Formula  Symmetry  Functional  Result  experiment
magnesium aluminum zirconium nitride (MgAl2ZrN4)  I-4  HSE06 hybrid DFT  theoretical direct band gap 4.45 eV  -
Zr2IBrCl2  P-1  HSE06 hybrid DFT  theoretical VBM–CBM gap 1.09 eV  -
intermetallic Sm2MgPt2  P4/mbm  r2SCAN meta-GGA  V/N 22.9 Å3/atom  -
CePtSi  P-6m2  r2SCAN meta-GGA  theoretical VBM–CBM gap 0.00 eV  CePtSi (I41md): band gap = 0 eV (a metal, no gap)
copper cadmium oxide (CuCdO2)  C2  r2SCAN meta-GGA  bulk modulus 69 GPa  -
lithium lead fluoride (Li2PbF6)  P-31m  HSEsol  magnetic moment per atom 0.00 μ_B/atom  -
strontium calcium selenide (SrCaSe2)  I41/amd  HSE06 hybrid DFT  theoretical VBM–CBM gap 3.05 eV  -
zinc beryllium selenide (ZnBe3Se4)  P-43m  HSE06 hybrid DFT  theoretical direct band gap 3.54 eV  -